{"compound": "Pb3ZnO4", "space_group": "Cm", "method": "HSE06@PBE", "computed direct band gap [eV]": 1.587}
{"compound": "Sr3FeGe2O8", "space_group": "C2/c", "method": "PBE+U", "highest spin magnetic moment among all atomic sites [μB]": 3.740}
{"compound": "PtNiGe", "space_group": "P3m1, trigonal", "method": "WC", "DOS within ~0.2 eV of EF [states/eV per atom]": 0.470}
{"compound": "CoNi3Cu8", "space_group": "Pm-3m, cubic", "method": "PBEsol", "ΔHf [eV/atom]": 0.6}
{"compound": "PtMn", "space_group": "P4/mmm", "method": "PBE", "lattice parameter a [angstrom]": 2.795, "c-axis length [angstrom]": 3.741, "mass density [g/cm3]": 14.20, "average distance from each atom to its closest neighbor [angstrom]": 2.721, "shortest center-to-vertex distance in the Mn coordination polyhedron [angstrom]": 2.721, "maximum first-shell Mn–neighbour separation r_max [angstrom]": 2.795, "expt.": "a = 2.726, c = 3.712 Å (diffraction)"}
{"compound": "ReB", "space_group": "Cmcm, orthorhombic", "method": "r²SCAN", "DOS within ~0.2 eV of EF [states/eV per atom]": 0.449, "mean magnitude of the group velocity on the Fermi surface [10⁵ m/s]": 6.128}
{"compound": "Tl3Br2I", "space_group": "P-6m2, hexagonal", "system": "under uniaxial strain of +0.5% in the [0001] direction", "method": "HSE06@PBE", "computed Eg [eV]": 2.2}
{"compound": "Zr5Ge3", "space_group": "P63/mcm", "system": "+2% uniaxial strain along [0001]", "method": "WC", "computed Eg [eV]": 0.0, "expt.": "unstrained Zr5Ge3 (P63/mcm): band gap 0 eV (metallic, no gap)"}
{"compound": "Y2TaNbO8", "space_group": "C2", "method": "LDA", "remark": "doubtful: it includes the strain energy of another functional's geometry", "ΔHf [eV/atom]": -3.7}
{"compound": "Fe3Rh2Co3Ga2", "space_group": "P4mm, tetragonal", "method": "MACE-MPA-0 (machine-learned potential)", "bulk modulus K [GPa]": 192}
{"compound": "WO3", "space_group": "P-421m", "method": "HSE06@PBE", "computed direct band gap [eV]": 2.898, "expt.": "WO3 (P21/c): smallest direct gap 3.5 eV (direct optical gap, photoelectrochemical)"}
{"compound": "baddeleyite-type NbNO", "space_group": "P21/c, monoclinic", "system": "under uniaxial strain of +3% in the [001] direction", "method": "vdW-DF-cx", "computed Eg [eV]": 1.6, "expt.": "NbNO (P21/c): band gap 2.1 eV (film)"}
{"compound": "LiBaB3S6", "space_group": "Cc, monoclinic", "system": "+3% equibiaxial strain in (001)", "method": "PET-OMat-S (machine-learned potential)", "E(ε) − E(0) [meV per atom]": 5.784, "mean in-plane stress σ∥ (positive = tensile) [GPa]": 1.287}
{"compound": "PdNi2", "space_group": "Immm, orthorhombic", "method": "SevenNet-l3i5 (machine-learned potential)", "ΔHf [eV/atom]": 0.0}
{"compound": "B2PN", "system": "sheet, +0.8% uniaxial strain along a shortest lattice vector", "method": "PBE", "computed Eg [eV]": 1.9}
{"compound": "calcite-type iron(III) borate", "space_group": "R-3c, rhombohedral", "system": "spin-polarized, FM", "method": "LDA", "remark": "doubtful: it includes the strain energy of another functional's geometry", "ΔHf [eV/atom]": -2.0}
{"compound": "Sr2PbTi3O9", "space_group": "P4/mmm, tetragonal", "system": "-1% equibiaxial strain in (001)", "method": "r²SCAN", "strain perpendicular to the (001) plane [%]": 0.700}
{"compound": "GaAl2N2As", "space_group": "I-4m2, tetragonal", "method": "SCAN", "DOS within ~0.2 eV of EF [states/eV per atom]": 0.116}
{"compound": "MgGe3Zn2O6", "space_group": "P3m1, trigonal", "method": "PBEsol", "remark": "doubtful: it includes the strain energy of another functional's geometry", "ΔHf [eV/atom]": -1.3}
{"compound": "Sc2S2Se", "space_group": "P-3m1, trigonal", "method": "HSE06", "computed Eg [eV]": 1.8}
{"compound": "Au2GaAlS4", "space_group": "I-4", "system": "at 4.5 GPa", "method": "HSE06@PBE", "computed Eg [eV]": 1.4}
{"compound": "Sc3Ga2AlN6", "space_group": "C2/m", "method": "PBEsol", "mean distance between the gallium site and the 6 closest atoms [angstrom]": 2.162}
{"compound": "Ag3IBr2", "space_group": "P-3m1", "method": "GFN1-xTB (tight binding)", "bulk modulus K [GPa]": 55}
{"compound": "Ag3Cu3N2", "space_group": "P-4m2, tetragonal", "method": "r²SCAN", "computed direct band gap [eV]": 0.733}
{"compound": "GaSBr", "system": "sheet, +1% biaxial strain in its plane", "method": "PET-MAD-S 1.6 (machine-learned potential)", "frequency of the lowest Γ-point optical mode (negative values denote imaginary frequencies) [cm⁻¹]": 17.18}
{"compound": "zinc-blende ZnSe", "space_group": "F-43m", "method": "PBEsol", "mass density [g/cm3]": 5.370, "average distance from each atom to its closest neighbor [angstrom]": 2.438, "lattice parameter a [angstrom]": 5.631, "mean distance between the zinc site and the 4 closest atoms [angstrom]": 2.438, "expt.": "density 5.26 g/cm³ (300 K), a = 5.667 Å (cubic)"}
{"compound": "IrNi3Ge4", "space_group": "P21/m, monoclinic", "method": "PBE", "DOS within ~0.4 eV of EF [states/eV per atom]": 0.366}
{"compound": "antimony(III) selenide (Sb2Se3)", "system": "freestanding sheet, biaxially strained in plane by +4%", "method": "PBEsol", "electron affinity (EA) [eV]": 4.8}
{"compound": "Mg2CdZnO4", "space_group": "R-3m, rhombohedral", "method": "MACE-MPA-0 (machine-learned potential)", "C44 [GPa]": 58.37, "isotropic Poisson ratio (VRH)": 0.298, "polycrystalline longitudinal elastic wave velocity vl [km s⁻¹]": 6.486, "isotropic aggregate VS [km s⁻¹]": 3.478, "θD from elastic constants [K]": 524.5}
{"compound": "PbZnI4", "space_group": "P3m1, trigonal", "system": "lattice parameters set to PbCdI4 values", "method": "PBEsol+D3", "computed direct band gap [eV]": 1.920}
{"compound": "As3N5", "space_group": "Imm2, orthorhombic", "method": "r²SCAN", "me* [m0]": 0.26}
{"compound": "RhAuSn2", "space_group": "P-3m1", "method": "PET-OMat-S (machine-learned potential)", "Hill-averaged shear modulus GH [GPa]": 34.64, "E_Hill [GPa]": 92.15, "C11 [GPa]": 118.1, "C12 [GPa]": 74.34, "C13 [GPa]": 57.89, "C33 [GPa]": 213.5}